Simulation summary

| formula | symmetry | case | method | remark | result | lab value |
|---|---|---|---|---|---|---|
| Co₃Pt₂Pd₂Ni | #115 | - | AM05 | doubtful: it includes the strain energy of another functional's geometry | energy of formation 0.02 eV/atom | - |
| VMnFeIn | #216 | - | DFT-r2SCAN | doubtful | density of states within about 0.2 eV of the Fermi level 0.717 states/eV per atom; mean Fermi velocity 2.464 10⁵ m/s; spin polarisation near the Fermi level -31.50 %; largest spin moment on one atom 3.625 μB | - |
| Zr₅TaGe₄ | #83 | - | DFT-PBEsol | doubtful: the k-mesh, or the interpolation on it, may be too coarse | density of states within about 0.2 eV of the Fermi level 0.653 states/eV per atom | - |
| NaLiHgTe₂ | #119 | - | DFT-HSE06 | - | volume 29.3 Å³/atom | - |
| Sn₆SiGe₃ | #44 | at 1 GPa | GFN1-xTB (tight binding) | - | volume 28.7 Å³/atom | - |
| BaFeS2O8 | P-3m1 | -0.75% uniaxial strain along [0001] | DFT-PBEsol | - | volume 14.2 Å³/atom | - |
| RhNi₃Ag₂ | #38 | - | DFT-r2SCAN | - | volume 13.4 Å³/atom | - |
| V₂CrMn | #123 | - | PET-OMat-S (machine-learned potential) | - | bulk modulus 221 GPa | - |
| MgLa₂MoO₆ | #148 | - | SCAN | - | net moment 0.20 μB/atom | - |
| Co10NiPtAl4 | Imm2 | - | DFT-PBEsol | - | volume 11.3 Å³/atom | - |
| Hf₄C₃O | #166 | - | DFT-r2SCAN | - | lattice constant a 3.281 Å; lattice constant c 31.91 Å; density 12.83 g/cm³; mean distance to the nearest neighbour 2.263 Å | - |
| RbCrS2O8 | P-3 | +2.4% shear strain between [0001] and [1-100] | DFT-HSE06 | - | theoretical band gap 4.96 eV | - |
| La₂MoO₆ | #121 | at 6 GPa | HSE06+BSE | - | reflectance at 589 nm 13.20 %; refractive index at 589 nm 2.141 | - |
| RuCl₂F₆ | #148 | - | r2SCAN+D3(BJ) | doubtful | energy of formation -1.43 eV/atom | - |
| B₂Al₂NP₃ | #156 | - | DFT-PBEsol | - | energy of formation -0.46 eV/atom | - |
| Ga₇As₄Sb₃ | #146 | in the unit cell of In₇As₄Sb₃ | DFT-r2SCAN | - | bulk modulus 18 GPa | - |
| PbNbF₆ | #225 | - | PET-MAD-S 1.6 (machine-learned potential) | - | shear modulus (Hill average) 10.98 GPa; Young's modulus (Hill average) 30.83 GPa; elastic constant C11 124.2 GPa; elastic constant C12 18.03 GPa; elastic constant C44 0.32 GPa; Poisson's ratio (Hill average) 0.404 | - |
| UFe₄Si₄ | #87 | +3.6% (001) biaxial strain | PET-OMat-S (machine-learned potential) | not the ground state | energy relative to the unstrained cell 31.68 meV/atom; mean in-plane stress, positive in tension 8.118 GPa | - |
| CuAl₈ | #139 | - | HISS | - | theoretical band gap 0.00 eV | - |
| Mg₅HgS₄Se₂ | #156 | - | DFT-r2SCAN | - | mean electron mass 0.27 m_e | - |
| YAg7O12 | Im-3 | - | DFT-PBEsol | - | volume 11.7 Å³/atom | - |
| AlGa | #166 | - | DFT-r2SCAN | - | energy of formation 0.09 eV/atom | - |
| tetragonal LaVO₄ | #141 | uniaxial strain ∥ [100]: +2% | DFT-r2SCAN | - | lattice constant c 6.520 Å; density 4.561 g/cm³; mean distance to the nearest neighbour 1.842 Å; shortest distance from O to its first shell of neighbours 1.716 Å; longest distance from O to its first shell of neighbours 1.720 Å; mean transverse strain -0.311 % | unstrained LaVO4 (I41/amd): a = 7.457, c = 6.548 Å (powder) |
| CsVF₆ | #216 | - | WC | doubtful: it includes the strain energy of another functional's geometry | energy of formation -2.83 eV/atom | - |
| murdochite-type Mg₆MnO₈ | - | - | PBEsol+SOC | - | largest spin moment on one atom 2.746 μB; largest orbital moment on one atom, in size 0.017 μB | - |
| ZrTiCoIn | #99 | - | PET-OMat-S (machine-learned potential) | without LO-TO splitting | top optical phonon 226 cm-1 | - |
| MnV5Cr2 | I4/mmm | - | SevenNet-l3i5 (machine-learned potential) | without LO-TO splitting | top optical phonon 309 cm-1 | - |
| CaMgCo4 | F-43m | +0.75% uniaxial strain along [001] | r2SCAN+rVV10 | - | density of states within about 0.2 eV of the Fermi level 0.768 states/eV per atom; spin polarisation near the Fermi level -71.87 %; largest spin moment on one atom 1.713 μB | - |
| Co₃AgAl₄ | #123 | at 1.5 GPa | DFT-HSE06 | - | volume 12.3 Å³/atom | - |
| HfFeAs | #189 | - | MS1 | not the ground state; doubtful | energy of formation -0.77 eV/atom | - |
| Pu₂InGe | #123 | - | BEEF-vdW | not the ground state | theoretical band gap 0.00 eV | - |
| C₃₄H₂₀F₄O₂ | #2 | at 6 GPa | r2SCAN+rVV10 | doubtful | mean electron mass 1.95 m_e | - |